trigonal Ga₅AlO₉ [P-3]
functional: HSE06
computed min. direct gap: 5.33 eV

orthorhombic InPO₄ [Imma]
functional: HSE06
computed min. direct gap: 5.17 eV

monoclinic Sr₂HfZrO₆ [P2₁/c]
functional: HSE06
computed min. direct gap: 5.61 eV
bandgap calculated with spin–orbit coupling (SOC): 5.55 eV
mass density: 6.55 g cm⁻³
ΔE vs. competing phases: 0 meV/atom

Sb2Se3 [P21/c]
functional: HSE06
computed min. direct gap: 1.62 eV
bandgap calculated with spin–orbit coupling (SOC): 1.41 eV
measured: Sb2Se3 (phase not stated): smallest direct gap = 1.17 eV (polycrystal, stoichiometric), band gap = 1.2 eV (direct, approximate value)

chalcopyrite ZnSiAs2 [I-42d]
functional: HSE06
computed min. direct gap: 1.77 eV
bandgap calculated with spin–orbit coupling (SOC): 1.70 eV
measured: smallest direct gap = 2.13 eV (chalcopyrite, 298 K), band gap = 1.7 eV (chalcopyrite, 300 K, direct)

monoclinic KSi₈As₃ [P2₁/m]
functional: r2SCAN
computed min. direct gap: 1.03 eV

U2V2O9(SeO4)2 [P-1]
functional: r2SCAN+rVV10
computed min. direct gap: 2.39 eV
bandgap calculated with spin–orbit coupling (SOC): 2.10 eV

tetragonal Mg₃Zn₂O₅ [I4/mmm]
functional: HSE06
computed min. direct gap: 4.94 eV

monoclinic TiSi₃O₈ [P2]
functional: HSE06
computed min. direct gap: 6.09 eV
mass density: 2.50 g cm⁻³
ΔE vs. competing phases: 35 meV/atom

antifluorite Li₂Te [Fm-3m]
functional: HSE06
computed min. direct gap: 4.04 eV

monoclinic Al₂SiO₅ [C2/c]
functional: r2SCAN
computed min. direct gap: 6.24 eV
measured: Al2SiO5 (Pnma): band gap = 9.1 eV (single crystal, XPS valence edge plus core-level electron energy loss onset)

tetragonal Li₂MgSnSe₄ [I-42m]
functional: HSE06
computed min. direct gap: 2.52 eV
bandgap calculated with spin–orbit coupling (SOC): 2.39 eV
measured: Li2MgSnSe4 (orthorhombic diamond-like, Pmn21): band gap = 2.62 eV (powder, 300 K, UV-vis-NIR diffuse reflectance)

orthorhombic CaAs₂O₆ [Pbcn]
functional: HSE06
computed min. direct gap: 5.29 eV
mass density: 3.44 g cm⁻³

trigonal Na₂PdC₂ [P-3m1]
functional: HSE06
computed min. direct gap: 1.73 eV
bandgap calculated with spin–orbit coupling (SOC): 1.48 eV
measured: smallest direct gap = 2.09 eV (powder, diffuse reflectance)

ε-InSe
functional: rev-vdW-DF2
computed min. direct gap: 0.14 eV
measured: band gap = 1.31 eV (4 K, near-band-edge photoluminescence peak)

monoclinic Ba₂LaBiO₆ [P2₁/c]
functional: HSE06
computed min. direct gap: 3.74 eV
measured: Ba2LaBiO6 (monoclinic double perovskite, C2/m): optical gap = 1.77 eV (powder, diffuse reflectance)